Calculated properties

According to the Hubbard-I limit (on PBEsol, with multiplets scaled as the lanthanides' are), C2CoU (space group P4/nmm) has a f-ion valence in the Hubbard-I approximation of 4 and an energy to transfer an electron from the valence band to the f shell (Hubbard-I) of 0.9 eV.

According to the Hubbard-I limit (on PBEsol, with multiplets scaled to measurement), EuSi(PO4)2 (space group C2/m) has a f-ion valence in the Hubbard-I approximation of 2.

At the the Hubbard-I limit (on PBEsol, with multiplets scaled to measurement) level, europium telluride (space group F-43m) shows a f-ion valence in the Hubbard-I approximation of 2.

At the the Hubbard-I limit (on PBEsol, with multiplets scaled to measurement) level, Ba3Er2O6 (space group R-3c) shows a f-ion valence in the Hubbard-I approximation of 3 and an energy to transfer an electron from the valence band to the f shell (Hubbard-I) of 5.9 eV.

According to the Hubbard-I limit (on PBEsol, with multiplets scaled as the lanthanides' are), UTa4C5 (space group R-3m) has a f-ion valence in the Hubbard-I approximation of 4 and an energy to transfer an electron from the valence band to the f shell (Hubbard-I) of 0.5 eV.